Computed values

According to mBEEF, AuZnZr2 (P4/mmm) has an atomic volume of 18.8 A^3/atom. At the DFT-r2SCAN level, Mg4SiGeO8 (F-43m) shows a crystallographic density Dx of 3.999 g cm⁻³, a mean nearest-neighbour (NN) spacing of 1.812 Å, an a-axis lattice constant of 8.150 Å, a mean bond length at the Si site for 4-fold coordination of 1.675 Å and a mean bond length at the Ge site for 4-fold coordination of 1.774 Å. According to SevenNet-0 (machine-learned potential), VNbMoP3 (R3) (+1.6% biaxial strain in the (0001) plane, other dimensions held) (remark: without LO-TO splitting) has a highest-frequency Γ mode without LO–TO splitting of 307 cm-1. At the LAK level, Cu2MgGeSe4 (I-42m) (remark: doubtful: it includes the strain energy of another functional's geometry) shows a heat of formation of -0.59 eV per atom. According to rigid-ion Morse (force field), Li2O (Fm-3m) (+1.5% uniaxial strain along [001]) (remark: without LO-TO splitting) has a highest-frequency Γ mode without LO–TO splitting of 561 cm-1. Experiment gives unstrained Li2O (antifluorite, Fm-3m) a highest zone-centre phonon of 520 cm⁻¹ (powder, Raman spectroscopy). According to DFT-r2SCAN, MgP2Si (Cm) has a heat of formation of -0.46 eV per atom. According to DFT-PBEsol, GeMn2S4 (I-42m) has a largest atomic spin magnetic moment of 3.726 μ_B. Measurements on GeMn2S4 (orthorhombic, Pnma) find an ordered moment of 4.7 μB (for Mn, 4.2 K). According to HSEsol+SOC, Ti2WNi (Fm-3m) (+0.5% uniaxial strain along [001]) has a computed VBM–CBM gap of 0.00 eV. At the DFT-PBEsol level, HLiSe (Cc) (+1.6% uniaxial strain along [001], other dimensions held) (remark: without LO-TO splitting) shows a highest-frequency Γ mode without LO–TO splitting of 2226 cm-1. At the DFT-HSE06 level, Cd2HgS2Te (Imm2) shows a computed VBM–CBM gap of 0.83 eV. At the DFT-HSE06 level, KNa2TlBrCl3 (Pm) (-3% biaxial strain in the (001) plane) shows an a-axis lattice constant of 7.213 Å, a unit-cell parameter b of 4.168 Å, a length of lattice vector c of 7.771 Å, a crystallographic density Dx of 3.553 g cm⁻³, a mean nearest-neighbour (NN) spacing of 2.929 Å and a minimum distance from Br to its nearest neighbors of 2.958 Å. According to DFT-HSE06, InSb-I (+1.2% uniaxial strain along [110]) (remark: doubtful: the gap is so narrow that the bands may be crossed or inverted) has a computed lowest direct band-gap energy E_dir of 0.089 eV. Experimentally, unstrained InSb (zincblende, F-43m) has a band gap of 0.17 eV (300 K). According to optB88-vdW, ordered SrSn2Sb1.5As0.5 (Cm) has an atomic volume of 33.5 A^3/atom. At the DFT-PBEsol level, Au2O8Pb5 (I4/mmm) shows a C44 of 24.88 GPa and a Voigt-Reuss-Hill Poisson ratio ν_VRH of 0.387. According to PET-OMat-S (machine-learned potential), Co4HfNbSi4 (Cmmm) has a heat of formation of -0.66 eV per atom. According to MS-PBEl, GeHf2N (P63/mmc) has an average DOS within approximately ±0.2 eV of the Fermi level of 0.340 states/eV per atom.